Simulation summary

| Crystal | Space group | Case | experiment | Theory | Remark | Result |
|---|---|---|---|---|---|---|
| MgZn5SeTe5 | P3m1 | - | - | PET-OMat-S (machine-learned potential) | - | lowest zone-center optical phonon frequency (negative if imaginary) 21.99 cm⁻¹ |
| Ta2W7 | No. 164 | - | - | PET-OMat-S (machine-learned potential) | - | E_f -0.08 eV/atom |
| Ge6SnSi3C6 | No. 6 | - | - | hybrid DFT (HSE06) | - | cell parameter a 5.843 Å; lattice parameter b 6.830 Å; c 5.920 Å; mass density 5.274 g/cm3; average nearest-neighbor distance ⟨d_NN⟩ 2.004 Å; angle between the a and c axes of the conventional cell 108.7 ° |
| SrCa3Pt2Pd | No. 166 | R-3m atomic arrangement with 50% mixed pairs | - | r²SCAN+SOC | doubtful: it includes the strain energy of another functional's geometry | E_f -0.76 eV/atom |
| Hf3TaP4 | No. 156 | in the unit cell of Hf3ZrP4 | - | DFT (PBEsol) | - | calculated VBM–CBM gap 0.00 eV |
| Be2ZnCd5S8 | No. 5 | - | - | DFT (r2SCAN) | - | direction-averaged hole mass m_h (harmonic mean) 0.455 m_e |
| MnFe | P-6m2 | P-6m2 order with 56% unlike pairs | - | DFT (r2SCAN) | - | N(E) within ~0.2 eV of E_F 1.124 states/eV per atom |
| KCo2S2 | No. 139 | - | - | PBEsol+SOC | - | N(E) within ~0.2 eV of E_F 0.943 states/eV per atom; largest orbital moment magnitude on any atom 0.054 Bohr magnetons |
| IrCo8 | No. 139 | pressure: 4 GPa | - | DFT (PBEsol) | - | total magnetic moment per atom 1.42 μB per atom |
| Ti3SnC | No. 221 | - | - | OFR2 | - | volume 15.0 Å³ per atom |
| BaSrZr2O6 | R3m | - | - | DFT-LDA | - | calculated VBM–CBM gap 3.18 eV |
| Ga5NAs3Sb | R3m | - | - | BEEF-vdW | - | E_f -0.10 eV/atom |
| Sc6WO12 | R-3 | +2.4% biaxial strain in the (0001) plane | unstrained Sc6WO12 (R-3): volume 11.64 Å³/atom (diffraction) | DFT (r2SCAN) | - | volume 11.8 Å³ per atom |
| HfPd2Se6 | No. 12 | (010)-plane biaxial strain: +1% | - | hybrid DFT (HSE06) | - | calculated smallest valence-to-conduction band gap at the same k-point 1.086 eV |
| NiIn5 | No. 140 | - | - | DFT (r2SCAN) | - | volume 22.2 Å³ per atom |
| InAu2Al2P5 | No. 20 | - | - | optPBE-vdW | doubtful: it includes the strain energy of another functional's geometry | E_f -0.15 eV/atom |
| ZnGa2S4 | P-3m1 | at 8 GPa | - | vdW-DF3-opt1 | - | calculated smallest valence-to-conduction band gap at the same k-point 0.947 eV |
| YLu2TaO7 | Cmcm | +2.25% biaxial strain in the (001) plane | - | DFT (r2SCAN) | - | volume 13.2 Å³ per atom |
| Ti3Ag2Al | No. 123 | - | - | r²SCAN+rVV10 | - | volume 16.3 Å³ per atom |
| BeMgHgSe3 | Cm | - | - | DFT-LDA | - | calculated VBM–CBM gap 1.08 eV |
| MnNiGa | No. 194 | - | - | r²SCAN-L | - | total magnetic moment per atom 1.10 μB per atom |
| C10H8N2S2 | No. 14 | pressure: 4 GPa | - | HSE06+D3 | - | maximum first-shell bond length around sulfur 1.732 Å; relative volume variation -17.96 % |
| ordered Hf0.75Zr0.25Fe | No. 139 | I4/mmm atomic arrangement with 50% mixed pairs | - | LAK | doubtful: it includes the strain energy of another functional's geometry | energy per atom referenced to the P4/mmm atomic arrangement -0.176 meV atom⁻¹ |
| TaIr3 | No. 166 | - | - | OFR2 | - | E_f -0.70 eV/atom |